{"formula": "LiLa4Y", "sg": "P6_3/mmc", "xc": "DFT (r2SCAN)", "calculated band gap E_g [eV]": 0.0}
{"formula": "NaHg2O2I", "sg": "P6_222", "xc": "hybrid DFT (HSE06)", "calculated band gap E_g [eV]": 2.5}
{"formula": "CsGaSiO4", "sg": "Pna2_1", "xc": "hybrid DFT (HSE06)", "calculated band gap E_g [eV]": 5.9}
{"formula": "GeMoAsTe2", "sg": "P-3m1", "xc": "HSE06 with spin-orbit coupling", "calculated band gap E_g [eV]": 0.7}
{"formula": "AgBr2", "sg": "C2/m", "xc": "DFT (LDA)", "calculated band gap E_g [eV]": 0.0}
{"formula": "Li4MgTiAl2", "sg": "R-3m", "xc": "DFT (r2SCAN)", "calculated band gap E_g [eV]": 0.0}
{"formula": "LiLuNiSn", "sg": "F-43m", "xc": "r²SCAN+rVV10", "calculated band gap E_g [eV]": 0.5}
{"formula": "BiAlBr6", "sg": "R3", "xc": "hybrid DFT (HSE06)", "calculated band gap E_g [eV]": 4.0}
{"formula": "Rb2Te2", "sg": "P-62m", "xc": "hybrid DFT (HSE06)", "calculated band gap E_g [eV]": 1.2}
{"formula": "LiBF4", "sg": "C222_1", "xc": "DFT (r2SCAN)", "calculated band gap E_g [eV]": 9.3}
{"formula": "InNbS2", "sg": "P-6m2", "xc": "r²SCAN+rVV10", "calculated band gap E_g [eV]": 0.0}
{"formula": "InAlCl4", "sg": "I41/a", "xc": "HSE06+D3", "calculated band gap E_g [eV]": 5.1}
{"formula": "cristobalite-type BPO4", "sg": "I-4", "xc": "hybrid DFT (HSE06)", "calculated band gap E_g [eV]": 9.5}
{"formula": "NaAuPb", "sg": "F-43m", "xc": "DFT (r2SCAN)", "calculated band gap E_g [eV]": 0.0}
{"formula": "Li2CaHfO4", "sg": "I-4m2", "xc": "hybrid DFT (HSE06)", "calculated band gap E_g [eV]": 5.6}
{"formula": "Hf3N4", "sg": "R-3m", "xc": "hybrid DFT (HSE06)", "calculated band gap E_g [eV]": 2.0, "experiment": "Hf3N4 (I-43d): band gap = 1.8 eV (at an unstated temperature, by x-ray absorption and emission)"}